When TiRh4Zn2Ge (P4/mmm) (-1% biaxial strain in the (001) plane) is calculated with r²SCAN, the computed bandgap is 0.00 eV. We ran HISS on trigonal CZr6 (P-31m, No. 162) and found that its computed bandgap is 0.00 eV. When orthorhombic Ga2PSb (Pmc2_1, No. 26) is calculated with DD-r2SCANH, the computed bandgap is 0.89 eV. When tetragonal Ge2MoZr2 (P4/mbm, No. 127) is calculated with revTPSS, the computed bandgap is 0.00 eV. We ran M06-SX on orthorhombic Cd6MgS6Se2Zn (Fmm2, No. 42) (+3.6% biaxial strain in the (010) plane) and found that its computed bandgap is 1.81 eV. We ran r2SCAN-L on MnCr2GeS6 (R3) (R3 order with 75% unlike pairs) and found that its computed bandgap is 0.00 eV. When LaCdPO (R-3m) is calculated with r2SCANh, the computed bandgap is 2.16 eV. We ran r2SCAN+rVV10 on monoclinic BaO11Sb2Ta2 (Cm, No. 8) (on the lattice of SrTa2Sb2O11) and found that its computed bandgap is 2.69 eV. When orthorhombic CGe2Sn7 (Imm2, No. 44) is calculated with HSE, the computed bandgap is 0.00 eV. When C10H6Cl2N2S2 (P-1) (at 2 GPa) is calculated with HSE06+D3(BJ), the computed bandgap is 3.01 eV. When orthorhombic BaO12Sr3Ti4 (Amm2, No. 38) is calculated with BLYP, the computed bandgap is 1.86 eV. In the lab, Ba0.25Sr0.75TiO3 (alloy, Pm-3m) shows a band gap of 3.4 eV (film, UV-vis spectrophotometry). We ran B3PW91 on Ag2HgSnS2Se2 (Cm) and found that its computed bandgap is 0.97 eV. We ran HSE on rhombohedral HgIn4Sb4Te (R3m, No. 160) and found that its computed bandgap is 0.19 eV. We ran GGA-PBEsol on elpasolite CrCs2F6K and found that its computed bandgap is 2.32 eV. When Si3GeC2 (Cmc21) (+0.5% uniaxial strain along [100]) is calculated with GGA-PBEsol, the computed bandgap is 0.97 eV. We ran HSE on trigonal As4CaMg5 (P-3m1, No. 164) (+2% biaxial strain in the (0001) plane) and found that its computed bandgap is 1.43 eV. When CaMgHg2Al2 (P-3m1) is calculated with AM05, the computed bandgap is 0.00 eV. When trigonal S2Se2SnZr (P-3m1, No. 164) (on the lattice of TiSnS2Se2) is calculated with PBE0, the computed bandgap is 1.61 eV. When Heusler Co2SnTi (Fm-3m, No. 225) (+3% biaxial strain in the (110) plane, other dimensions held) is calculated with LDA, the computed bandgap is 0.00 eV. When InAl3P4 (Fmmm) (on the lattice of InAl3As4) is calculated with WC, the computed bandgap is 0.00 eV. When W5Si3 (I4/mcm) is calculated with optB88-vdW, the computed bandgap is 0.00 eV. As measured, W5Si3 (I4/mcm) has a band gap of 0 eV (a metal, no gap). When orthorhombic As2GaIn3P2 (Cmm2, No. 35) is calculated with HSE, the computed bandgap is 1.00 eV. When orthorhombic Ga2IrO6 (Pnnm, No. 58) is calculated with HSE, the computed bandgap is 0.00 eV. We ran DD-RSH-CAM on trigonal Al2Ca2S2Se3 (P-3m1, No. 164) and found that its computed bandgap is 2.64 eV. We ran LDA on trigonal S5Ta2Te3W2 (P3m1, No. 156) and found that its computed bandgap is 0.00 eV. When orthorhombic Al3As4In2Sb (Imm2, No. 44) (on the lattice of Ga2Al3As4Sb) is calculated with HSE, the computed bandgap is 1.53 eV. We ran mTASK on tetragonal HfO2 (+1.5% shear strain between [001] and [110]) and found that its computed bandgap is 6.28 eV. When unstrained HfO2 (monoclinic, P21/c) is measured, the band gap is 5.7 eV. We ran DSH on tetragonal HfO8Si2Zr (P-42m, No. 111) (on the lattice of HfZrTi2O8) and found that its computed bandgap is 3.20 eV. When scheelite-type O4ScV (+1% biaxial strain in the (001) plane) is calculated with DD-r2SCANH, the computed bandgap is 4.32 eV. In the lab, unstrained O4ScV (I41/amd) shows an optical gap of 3.49 eV (77 K, lowest band of the luminescence excitation spectrum). We ran GGA-PBEsol on 2H-GaP (+3% shear strain between [1-100] and [0001]) and found that its computed bandgap is 1.26 eV. In the lab, GaP (P63mc) shows a band gap of 2.19 eV (nanostructure, film, 10 K, photoluminescence excitation). We ran HSE12s+SOC on tetragonal CoIn4Pd (P4/mmm, No. 123) (remark: doubtful: the run may have ended in a false, metastable or unconverged electronic or spin state) and found that its computed bandgap is 0.00 eV. When trigonal Cd3Pb3SSe5 (P3m1, No. 156) is calculated with HSE, the computed bandgap is 0.92 eV.